Computed values

[DFT (r2SCAN)] Ca5VO6 (#12), [010] axis strained uniaxially by +1% (remark: not the ground state; without LO-TO splitting): top zone-centre optical mode = 488 cm^-1
[MACE-MPA-0 (machine-learned potential)] Li2AgBiS4 (#121) (remark: without LO-TO splitting): top zone-centre optical mode = 369 cm^-1
[DFT (r2SCAN)] W3Si4 (#139), under +1.12% shear between [110] and [001] (remark: without LO-TO splitting): top zone-centre optical mode = 443 cm^-1
[hybrid DFT (HSE06)] PdNiSi (#129) (remark: without LO-TO splitting): top zone-centre optical mode = 437 cm^-1
[DFT-PBEsol] CoMo3 (Immm), +1% uniaxial strain along [001] (remark: without LO-TO splitting): top zone-centre optical mode = 263 cm^-1
[HSEsol] MgYSn2 (#123) (remark: without LO-TO splitting): top zone-centre optical mode = 216 cm^-1
[PET-MAD-S 1.6 (machine-learned potential)] Fr2CsBiH2F4 (I4/mmm) (remark: without LO-TO splitting): top zone-centre optical mode = 1304 cm^-1
[PET-OMat-S (machine-learned potential)] MgYAlPb2 (#156) (remark: without LO-TO splitting): top zone-centre optical mode = 215 cm^-1
[DFT-PBEsol] wurtzite BAs, at 8 GPa (remark: without LO-TO splitting): top zone-centre optical mode = 746 cm^-1; vs measured: BAs (zinc blende, F-43m) at ambient pressure: highest zone-centre phonon 698 cm⁻¹ (single crystal, 294 K, Raman spectroscopy)
[rVV10] RbHI2 (#15), using the CsHI2 cell parameters (remark: without LO-TO splitting): top zone-centre optical mode = 779 cm^-1
[DFT (r2SCAN)] AlSb (F-43m) (remark: without LO-TO splitting): top zone-centre optical mode = 314 cm^-1; vs measured: highest zone-centre phonon 319 cm⁻¹ (infrared reststrahlen reflectivity)
[DFT-PBEsol] Bi3O4Br (P4/mmm) (remark: without LO-TO splitting): top zone-centre optical mode = 489 cm^-1
[MACE-MPA-0 (machine-learned potential)] Y2ZnIn (#123), [001] axis strained uniaxially by +1.2% (remark: without LO-TO splitting): top zone-centre optical mode = 134 cm^-1
[DFT-PBEsol] Au2HgSiS3Te (#8), +2.25% (001) biaxial strain (remark: without LO-TO splitting): top zone-centre optical mode = 495 cm^-1
[MACE-MPA-0 (machine-learned potential)] CaPtGe (#194) (remark: without LO-TO splitting): top zone-centre optical mode = 195 cm^-1
[DFT (r2SCAN)] zincblende CdSe (#216), +2% (110) biaxial strain (remark: without LO-TO splitting): top zone-centre optical mode = 160 cm^-1; vs measured: unstrained CdSe (zincblende, F-43m): zone-centre TO phonon 169 cm⁻¹ (300 K)
[PET-OMat-S (machine-learned potential)] TiNbSi2 (#26) (remark: without LO-TO splitting): top zone-centre optical mode = 446 cm^-1
[PBEsol+D3] LiGaSSe (#24) (remark: without LO-TO splitting): top zone-centre optical mode = 417 cm^-1
[DFT (r2SCAN)] PdSn2 (#225) (remark: without LO-TO splitting): top zone-centre optical mode = 138 cm^-1
[DFT (r2SCAN)] SnPbAuI7 (#1) (remark: without LO-TO splitting): top zone-centre optical mode = 186 cm^-1
[DFT (r2SCAN)] Cu2CaGeTe4 (#121) (remark: without LO-TO splitting): top zone-centre optical mode = 223 cm^-1
[DFT-PBEsol] W2CuPd3 (#25) (remark: without LO-TO splitting): top zone-centre optical mode = 228 cm^-1
[DFT (r2SCAN)] ZrMn2As2 (#139) (remark: without LO-TO splitting): top zone-centre optical mode = 297 cm^-1
[DFT-PBEsol] LaScInN3 (#10) (remark: without LO-TO splitting): top zone-centre optical mode = 586 cm^-1